First-principles data

Within hybrid DFT (HSE06), delafossite AgAlO$_{2}$ (#166) is found to have a theoretical VBM–CBM gap of 2.84 eV. Experimentally, it has an optical gap of 3.6 eV (powder, diffuse reflectance).
SnO (#31) was studied in TASK, where its theoretical VBM–CBM gap equals 2.38 eV. Measurements on SnO (P4/nmm) find a band gap of 0.7 eV.
Cu4GeS6Ti (Cm) was studied in hybrid DFT (HSE06), where its theoretical VBM–CBM gap equals 1.07 eV.
PdPtSi (#129) was studied in DFT (PBEsol), where its theoretical VBM–CBM gap equals 0.00 eV.
VPt2Ga (P63/mmc) was studied in DFT (PBEsol), where its theoretical VBM–CBM gap equals 0.00 eV.
BaCa$_{2}$Zn$_{2}$CdIn (#160) ((1,1) superlattice) was studied in DFT (PBEsol), where its theoretical VBM–CBM gap equals 0.00 eV.
Within DD-PBE0, PbTlSeBr (R3m) is found to have a theoretical VBM–CBM gap of 1.38 eV.
KZrO3 (C2/m) was studied in hybrid DFT (HSE06), where its theoretical VBM–CBM gap equals 4.88 eV.